First-principles data

formula  symmetry  functional  atomic volume [Å³ per atom]  experiment
Rh5Si2Ge  Pbam, #55  MACE-MPA-0 (machine-learned potential)  13.8  -
SrBiVO5  P-1, #2  r²SCAN  15.9  -
LaPd3RhHg  R3m, #160  MACE-MPA-0 (machine-learned potential)  19.0  -
MnNiAl2  P4/mmm, #123  GGA-PBEsol  12.2  -
AcOH  F-43m, #216  MACE-MPA-0 (machine-learned potential)  17.2  -
Co5Cu3Al2  Pm  GGA-PBEsol  11.4  -
Ag3Hg2In3Te8  P-4, #81  HSE06  34.5  -
MgO  P63mc  GGA-PBEsol  11.9  MgO (Fm-3m): volume = 9.35 Å³/atom (300 K, diffraction)
TiW3  Immm, #71  r²SCAN+SOC  15.8  -
FeCo6Ni5  Immm, #71  MEAM (force field)  11.1  -
MgScPtAu  F-43m, #216  GGA-PBEsol  17.2  -
Ca3Zn5Ru2O12  R32, #155  r²SCAN  11.8  -
MnRu5Ga4  P4/mmm, #123  r²SCAN  13.4  -
MnGe  P6/mmm, #191  GGA-PBEsol  14.5  -
Ti5Ni6Al  Immm, #71  r²SCAN  13.0  -
Li2SiF6  P321, #150  GGA-PBEsol  9.9  -
FeRhCo2  I-4m2  PET-OMat-S (machine-learned potential)  12.1  -
Co3Pd  I4/mmm, #139  GGA-PBEsol  11.6  -
rock-salt HfN  -  MACE-MPA-0 (machine-learned potential)  11.6  volume = 11.53 Å³/atom (diffraction)
ZrVSb  I4/mmm, #139  PET-OMAD-S (machine-learned potential)  18.7  -
Ti5Ni7  P-3m1, #164  MEAM (force field)  13.0  -
BaSrBiCl  Cm, #8  r²SCAN  38.4  -
BeHg3S4  P-43m, #215  r²SCAN  22.6  -
BaPdS2  Cmcm, #63  r²SCAN  25.8  -